Simulation summary

| Compound | Symmetry | System | Theory | Remark | ω_max(Γ) [cm⁻¹] | lab value |
|---|---|---|---|---|---|---|
| Mg2SeTe3Zn2 | R3m | -1% strain applied along the [11-20] axis | r²SCAN | without LO-TO splitting | 293 | - |
| GeO | Imm2 | at 4 GPa | optPBE-vdW | without LO-TO splitting | 535 | - |
| zinc telluride | - | - | r²SCAN | without LO-TO splitting | 176 | highest zone-centre phonon = 176.8 cm⁻¹ (inelastic neutron scattering at room temperature) |
| Hg7Se5Te2 | R3m | - | GGA-PBEsol | without LO-TO splitting | 171 | - |
| NbRu2Al | Fm-3m | +0.8% uniaxial strain along [001] | r²SCAN | without LO-TO splitting | 307 | - |
| ruthenium sesquioxide | Immm | - | GFN1-xTB (tight binding) | without LO-TO splitting | 439 | - |
| PbSSe3Zn3 | Cm | constrained to the HgZn3SSe3 lattice | GGA-PBEsol | without LO-TO splitting | 336 | - |
| strontium orthostannate | Cmce | under an applied pressure of 2.5 GPa | HSE | without LO-TO splitting | 793 | - |